With DFT-PBE, we obtain for CoAg [#187] (-3% [11-20] uniaxial strain) a density of states within about 0.2 eV of the Fermi level of 0.978 states/eV per atom, a mean Fermi velocity of 3.430 10⁵ m/s, a spin polarisation near the Fermi level of -70.06 %, a largest spin moment on one atom of 1.810 μB, an energy relative to the unstrained cell of 7.743 meV/atom and a uniaxial stress, positive in tension of -5.963 GPa.
With DFT-PBE, we obtain for TaTi2N3 [#187] a density of states within about 0.2 eV of the Fermi level of 0.583 states/eV per atom, a spin polarisation near the Fermi level of -0.68 %, a largest spin moment on one atom of 0.426 μB, a Drude plasma energy (mean over directions) of 3.182 eV, a Drude plasma energy (in the basal plane) of 3.477 eV and a Drude plasma energy (along c) of 2.488 eV.
With DFT-PBEsol, we obtain for KBiRu2O6 [#123] a density of states within about 0.2 eV of the Fermi level of 0.526 states/eV per atom.
Calculations on Ru2PtNi [#10] with DFT-PBEsol yield a density of states within about 0.2 eV of the Fermi level of 1.527 states/eV per atom and a mean Fermi velocity of 3.019 10⁵ m/s.
With PBE+D3(BJ), we obtain for Mo2ReS5Se [#156] (under +3.6% shear between [1-100] and [0001]) a density of states within about 0.2 eV of the Fermi level of 0.361 states/eV per atom, a spin polarisation near the Fermi level of 23.38 %, a largest spin moment on one atom of 0.433 μB, an energy relative to the unstrained cell of 1.946 meV/atom and a shear stress of 1.036 GPa.
With LAK, we obtain for Ag2Cu3NiSn2 [#38] (ε_biax = +2% in the (001) plane) a density of states within about 0.2 eV of the Fermi level of 0.383 states/eV per atom.
Calculations on ZrVN2 [#123] with DFT (r2SCAN) yield a density of states within about 0.2 eV of the Fermi level of 0.412 states/eV per atom and a mean Fermi velocity of 4.341 10⁵ m/s.
Calculations on Nb2AsP [Imm2] (-2.25% biaxial strain in the (001) plane) with DFT-PBE yield a density of states within about 0.2 eV of the Fermi level of 0.201 states/eV per atom, an energy relative to the unstrained cell of 18.09 meV/atom and a mean in-plane stress, positive in tension of -7.579 GPa.
Calculations on NbMo2 [Fmmm] with AM05 yield a density of states within about 0.2 eV of the Fermi level of 0.533 states/eV per atom and a mean Fermi velocity of 7.855 10⁵ m/s.
With LAK, we obtain for V2CO [R-3m] (-4.5% biaxial strain in the (0001) plane, other dimensions held) a density of states within about 0.2 eV of the Fermi level of 0.474 states/eV per atom and a mean Fermi velocity of 4.415 10⁵ m/s.
Calculations on Co2GaSn [#123] (at a pressure of 9 GPa) with DFT (LDA) (remark: doubtful: the average over energy may be far from the value at the Fermi level itself, and can even change the other way) yield a density of states within about 0.2 eV of the Fermi level of 0.471 states/eV per atom and a spin polarisation near the Fermi level of 13.03 %.
Calculations on FeCo2Pt2 [#139] (lattice parameters set to FeCo2Ni2 values) with DFT-PBE yield a density of states within about 0.2 eV of the Fermi level of 1.425 states/eV per atom, a spin polarisation near the Fermi level of -7.21 % and a largest spin moment on one atom of 2.079 μB.
Calculations on TiTaRu2 [#123] (lattice parameters set to TiWRu2 values) with DFT (r2SCAN) yield a density of states within about 0.2 eV of the Fermi level of 0.744 states/eV per atom and a mean Fermi velocity of 4.200 10⁵ m/s.
With DFT-PBEsol, we obtain for Zr2CN [#166] ((0001) in-plane biaxial strain of +3%, no out-of-plane cell relaxation) a density of states within about 0.2 eV of the Fermi level of 0.264 states/eV per atom, a mean Fermi velocity of 7.852 10⁵ m/s, an energy relative to the unstrained cell of 39.17 meV/atom and a mean in-plane stress, positive in tension of 16.15 GPa.
Calculations on ordered Ge0.5Si2.5C [#160] with DFT (r2SCAN) yield a density of states within about 0.2 eV of the Fermi level of 0.223 states/eV per atom.
With optB88-vdW, we obtain for BaCr2As2 [#139] a density of states within about 0.2 eV of the Fermi level of 0.730 states/eV per atom and a largest spin moment on one atom of 2.576 μB. Experiment gives BaCr2As2 (I4/mmm) an ordered moment of 1.88 μB (for Cr, at 2 K, by neutron diffraction, on a powder).
Calculations on rock-salt cadmium oxide with optB88-vdW yield a density of states within about 0.2 eV of the Fermi level of 0.041 states/eV per atom, a shear modulus (Hill average) of 52.52 GPa, a Young's modulus (Hill average) of 139.6 GPa, an energy relative to the zinc blende structure of -93.14 meV/atom, a Poisson's ratio (Hill average) of 0.329 and a longitudinal speed of sound in a polycrystal of 5.107 km/s.
Calculations on Ta2NbC3 [#139] (under +1.5% shear between [100] and [001]) with DFT (LDA) yield a density of states within about 0.2 eV of the Fermi level of 0.289 states/eV per atom.
With LDA (VWN), we obtain for ordered CdS0.75Se0.25 [#12] (ε_biax = -1.5% in the (001) plane) a density of states within about 0.2 eV of the Fermi level of 0.107 states/eV per atom.
With DFT-PBE, we obtain for TaNbRu5Rh [#25] a density of states within about 0.2 eV of the Fermi level of 1.098 states/eV per atom.
Calculations on a sheet of Hf2ZrTaSe8 with WC yield a density of states within about 0.2 eV of the Fermi level of 0.306 states/eV per atom.
Calculations on CrCuSeTe [#156] (+1.6% [0001] uniaxial strain) with DFT (r2SCAN) yield a density of states within about 0.2 eV of the Fermi level of 0.200 states/eV per atom, a mean Fermi velocity of 3.385 10⁵ m/s, a spin polarisation near the Fermi level of 74.39 % and a largest spin moment on one atom of 3.291 μB.
With AM05, we obtain for TaSi3C4 [#8] a density of states within about 0.2 eV of the Fermi level of 0.220 states/eV per atom.
With WC, we obtain for Cu2PbNP [P4/mmm] (at 6 GPa) a density of states within about 0.2 eV of the Fermi level of 0.523 states/eV per atom.